First-principles data

4H-Ag in P63/mmc
functional: EAM (force field)
V/N: 17 A^3/atom
expt.: volume = 18.04 Å³/atom (diffraction)

K2NaAlF6 in Fm-3m
functional: r2SCAN meta-GGA
lowest zone-center optical phonon frequency (negative if imaginary): 63.88 cm⁻¹
average high-frequency dielectric constant: 1.946
static refractive index n(0) averaged over directions: 1.395
birefringence (ne − no): 0.000
expt.: refractive index = 1.376 (at 589 nm)

B2 NiAl
functional: SevenNet-l3i5 (machine-learned potential)
Hill shear modulus: 45.23 GPa
Hill-averaged Young's modulus: 124.2 GPa
elastic stiffness coefficient c11: 190.8 GPa
elastic stiffness coefficient c12: 148.7 GPa
elastic stiffness coefficient c44: 75.07 GPa
νH: 0.373
expt.: shear modulus = 71.5 GPa (B2, 298 K), Young's modulus = 206 GPa (B2), C11 = 204.6 GPa (single crystal), C12 = 143.2 GPa (single crystal), C44 = 116 GPa, Poisson's ratio = 0.313 (polycrystal, 295 K)

Y2Al5BN8 in P3m1, #156, P = 9 GPa
functional: vdW-DF-C09
average electron effective mass: 0.39 m_0

wurtzite SiC, +1% uniaxial strain parallel to [0001]
functional: GFN1-xTB (tight binding)
E(ε) − E(0): 1.523 meV per atom
σ_uniaxial (tensile > 0): 4.350 GPa

CdZn3Te4 in P3m1
functional: DFT (PBEsol)
average electron effective mass: 0.08 m_0

GaSb, sheet, on the lattice of AlSb
functional: r2SCAN meta-GGA
work function Φ: 4.4 eV

spinel GeFe2O4, ferromagnetic
functional: DFT (PBEsol)
V/N: 10 A^3/atom
expt.: GeFe2O4 (Fd-3m): volume = 10.63 Å³/atom (diffraction)

V4TiCN4 in P3m1, #156, cell parameters taken from W4TiCN4
functional: DFT (PBE)
mean density of states in a window of roughly ±0.2 eV centred on EF: 0.459 states/eV per atom
degree of spin polarisation around EF: -19.40 %
maximum spin magnetic moment on a single atom: 0.494 Bohr magnetons

molybdenum gallium telluride Mo4GaTe8 in F-43m, #216
functional: DFT (PBEsol)
remark: doubtful: the average over energy may be far from the value at the Fermi level itself, and can even change the other way
mean density of states in a window of roughly ±0.4 eV centred on EF: 0.394 states/eV per atom
degree of spin polarisation around EF: -20.00 %

nickel gold oxide NiAu2O4 in I4_1/a, #88, biaxially strained by +1% in the (001) plane, cell otherwise fixed
functional: DFT (PBE)
theoretical band gap: 0.0 eV

niobium phosphide NbP in P-6m2, #187
functional: r2SCAN meta-GGA
mean density of states in a window of roughly ±0.2 eV centred on EF: 0.204 states/eV per atom

W2S3Se in P-6m2, P-6m2 order with 15% unlike pairs
functional: GFN1-xTB (tight binding)
total energy with respect to the P3m1-ordered phase: -6.551 meV per atom

chromium titanium zirconium nitride CrTiZrN3 in Imm2, #44, (001) biaxial strain, ε = +1%
functional: SevenNet-0 (machine-learned potential)
E(ε) − E(0): 2.324 meV per atom
mean in-plane stress σ∥ (positive = tensile): 3.605 GPa

intermetallic AuCuSn8 in C222, #21, +2% [100] uniaxial strain, lateral dimensions fixed
functional: DFT (PBE)
theoretical band gap: 0.0 eV

Sc2CO in P-6m2, #187
functional: DFT (PBEsol)
V/N: 14 A^3/atom

ordered W0.5Mo0.5S1.75Se0.25 in Cm, #8
functional: rev-vdW-DF2
orientationally averaged effective hole mass (harmonic average): 0.683 m_0

1T-HfSe2 in P-3m1, +0.75% biaxial strain in the (0001) plane
functional: DFT-LDA
V/N: 24 A^3/atom

β-H2CdO2
functional: vdW-DF-C09
Hill shear modulus: 27.81 GPa
Hill-averaged Young's modulus: 72.56 GPa
elastic stiffness coefficient c11: 126.7 GPa
elastic stiffness coefficient c12: 67.26 GPa
elastic stiffness coefficient c13: 34.02 GPa

lead tin titanium oxide Pb2SnTiO6 in P4/mmm, #123
functional: DFT (PBE)
mass per unit volume: 8.506 g/cm³
average distance from each atom to its closest neighbor: 2.164 angstrom
a: 5.707 angstrom
cell length c: 4.058 angstrom
⟨dNN⟩ (Sn site, 6-fold coordination): 2.053 angstrom

strontium lead titanium oxide SrPbTi2O6 in P4/mmm, #123, (001) biaxial strain, ε = -1%
functional: HSE06 hybrid DFT
theoretical Eg^dir: 3.320 eV

cubic perovskite CsCdBr3 in Pm-3m
functional: BLYP
νH: 0.296
vL (polycrystal): 2.814 km s⁻¹
polycrystalline transverse sound velocity: 1.514 km s⁻¹
θD from the mean sound velocity: 149.9 K

ordered ZnS0.6Se0.2Te0.2 in C222, #21
functional: vdW-DF-cx
orientationally averaged effective hole mass (harmonic average): 0.373 m_0
total energy with respect to the Imm2-ordered phase: -1.674 meV per atom

rhombohedral Sb, P = 1 GPa
functional: DFT (PBE)
lowest zone-center optical phonon frequency (negative if imaginary): 97.03 cm⁻¹